{"compound": "monoclinic MgSnO₂", "space_group": "Pm", "system": "at 2.5 GPa", "method": "PBE+D3(BJ)", "mean electron mass [electron masses]": 0.54}
{"compound": "HfSn2SSe5", "system": "sheet, +1% uniaxial strain along a shortest lattice vector", "method": "PBE", "lattice constant a [Å]": 3.845, "lattice constant b [Å]": 19.87, "mean distance to the nearest neighbour [Å]": 2.682, "height between the outermost atoms [Å]": 3.213, "shortest distance from Sn to its first shell of neighbours [Å]": 2.625, "longest distance from Sn to its first shell of neighbours [Å]": 2.777}
{"compound": "monoclinic Ni₂AgCu₃", "space_group": "Pm", "method": "PET-OMat-S (machine-learned potential)", "bulk modulus [GPa]": 149}
{"compound": "monoclinic Ta₃Nb₂C₅", "space_group": "C2/m", "system": "+1.2% biaxial strain in the (010) plane", "method": "PBEsol", "volume [Å³ per atom]": 11.1}
{"compound": "α-NaS", "space_group": "P-62m", "method": "PBE", "bulk modulus [GPa]": 27}
{"compound": "monoclinic WGePbO₆", "space_group": "P2", "system": "on the lattice of ZrGePbO6", "method": "PBE", "mean electron mass [electron masses]": 1.39}
{"compound": "hexagonal Ni₃Pd", "space_group": "P-6m2", "method": "PBEsol", "density of states within about 0.2 eV of the Fermi level [states/eV per atom]": 2.101, "mean Fermi velocity [10⁵ m/s]": 1.895, "spin polarisation near the Fermi level [%]": -82.01, "largest spin moment on one atom [μB]": 0.808}
{"compound": "tetragonal PbH₂GeO₄", "space_group": "I-42d", "method": "HSE06@PBE", "computed band gap [eV]": 5.20}
{"compound": "LiAgCl2", "space_group": "P3m1", "method": "PBE", "volume [Å³ per atom]": 24.3}
{"compound": "Ga2Al2N3As", "space_group": "Pm", "system": "+1% uniaxial strain along [100]", "method": "PBEsol", "volume [Å³ per atom]": 13.4}
{"compound": "orthorhombic BaSrPb₂O₆", "space_group": "Pmma", "system": "Pmma order with 67% unlike pairs", "method": "MACE-MPA-0 (machine-learned potential)", "volume [Å³ per atom]": 15.9}
{"compound": "Cd2SnSiO6", "space_group": "R3", "system": "-3.6% biaxial strain in the (10-10) plane", "method": "PBEsol", "computed smallest direct gap [eV]": 1.814}
{"compound": "moissanite-6H (SiC)", "method": "PBE", "computed smallest direct gap [eV]": 3.127, "experiment": "SiC (cubic, F-43m): smallest direct gap 6.0 eV (300 K)"}
{"compound": "trigonal WMoS₂Se₂", "space_group": "P3m1", "system": "-1% uniaxial strain along [11-20]", "method": "PBEsol", "computed band gap [eV]": 0.68, "experiment": "WMoS2Se2 (alloy, P63/mmc): optical gap 1.74 eV (nanostructure, UV-Vis absorbance)"}
{"compound": "rhombohedral Ge₃Si₃N₈", "space_group": "R3", "method": "vdW-DF-cx", "mean electron mass [electron masses]": 0.39}
{"compound": "orthorhombic MnFePd₃Ni₃", "space_group": "Amm2", "system": "+0.75% uniaxial strain along [010]", "method": "PBE", "longest distance from Mn to its first shell of neighbours [Å]": 2.723, "mean transverse strain [%]": -0.266}